1. GaB4N3P2 [Cm]: HSE06 density of states within about 0.2 eV of the Fermi energy 0.059 states/eV per atom
2. Rb2MnF4 [I4/mmm]: HSE06 density 3.964 g/cm³, mean distance to the closest neighbouring atom 2.317 Å, lattice parameter a 4.259 Å, cell length c 13.94 Å, avg. 1NN shell distance (F site) 2.124 Å [measured: density = 3.987 g/cm³ (K2NiF4 type, X-ray density), a = 4.215, c = 13.77 Å (tetragonal K2NiF4 type)]